ordered LiTa₀.₅Nb₀.₅O₃ (R3) by DFT-PBEsol => V/N 10.5 Å³ per atom
LaAgCoGe2 (I-4m2) by DFT-PBEsol => V/N 18.5 Å³ per atom
NbV₂Ge₂ (P4/mbm) by DFT-PBE => V/N 15.2 Å³ per atom
BaPbTi₂O₆ (Pm), -0.5% isotropic strain within the (001) plane by PET-OMat-S+D3(BJ) (machine-learned potential) => V/N 12.8 Å³ per atom
ordered Ga₀.₇₅In₀.₁₂₅Al₀.₁₂₅N (P4̄2m) by PET-OMAD-S (machine-learned potential) => V/N 11.7 Å³ per atom
wurtzite AlAs (P63mc) by PW91 => V/N 23.5 Å³ per atom; vs experiment: AlAs (F-43m): volume 22.67 Å³/atom (diffraction)
BiGaSe₂Te (R3m) by PBE+D3(BJ) => V/N 26.6 Å³ per atom
MnRuPt₃Ni₃ (P4mm), +2% isotropic strain within the (001) plane by DFT-PBE => V/N 13.7 Å³ per atom
PbGeTi2O6 (P4/mmm), at 20 GPa by DFT-PBEsol => V/N 10.7 Å³ per atom
MnFe₂ (P3̄m1) by SevenNet-0 (machine-learned potential) => V/N 11.3 Å³ per atom
Ag₂PbGeS₄ (C2/m) by DFT-PBE => V/N 20.3 Å³ per atom
Sr₂TaSnO₆ (P4/mmm) by DFT-PBE => V/N 14.2 Å³ per atom
tetragonal ZrO₂, -0.5% isotropic strain within the (001) plane by rev-vdW-DF2 (remark: doubtful: the cell isn't fully relaxed) => V/N 11.4 Å³ per atom; vs experiment: unstrained ZrO2 (P42/nmc): volume 11.13 Å³/atom (diffraction)
ordered HgS₀.₅Se₀.₅ (P4̄m2), ε_[001] = +1%, uniaxial by DFT-r2SCAN => V/N 27.9 Å³ per atom
ordered In₀.₂₅Ga₀.₇₅N (Amm2) by PET-OMat-S (machine-learned potential) => V/N 12.8 Å³ per atom
MgPt₃N₃F₃ (Pm) by DFT-PBE => V/N 13.9 Å³ per atom